Calculated properties

Calculations on Nb2Ti6Si7Ge (space group Pmmm) (under 6 GPa pressure) with optB88-vdW yield a cell volume per atom of 15 Å3/atom.
Calculations on Al4P2AsSb (space group Pmm2) with revTPSS yield a cell volume per atom of 23 Å3/atom.
With PET-MAD-S 1.6 (machine-learned potential), we obtain for In2NP (space group R3m) a cell volume per atom of 20 Å3/atom.
Calculations on rock-salt vanadium nitride with AM05 yield a cell volume per atom of 8 Å3/atom. As measured, it has a volume of 8.82 Å³/atom (293 K, diffraction).
Calculations on GaAlN2 (space group P3m1) (+2.4% biaxial strain in the (0001) plane) with PET-MAD-S 1.6+D3(BJ) (machine-learned potential) yield a cell volume per atom of 11 Å3/atom.
With r²SCAN, we obtain for NaCl-type scandium bismuthide (under uniaxial strain of +0.5% in the [111] direction) a cell volume per atom of 27 Å3/atom.
Calculations on Ni2NH (space group P-4m2) (under 8 GPa pressure) with GGA-PBEsol yield a cell volume per atom of 8 Å3/atom.
Calculations on HfWN2 (space group P-6) with PET-OMat-S (machine-learned potential) yield a cell volume per atom of 12 Å3/atom.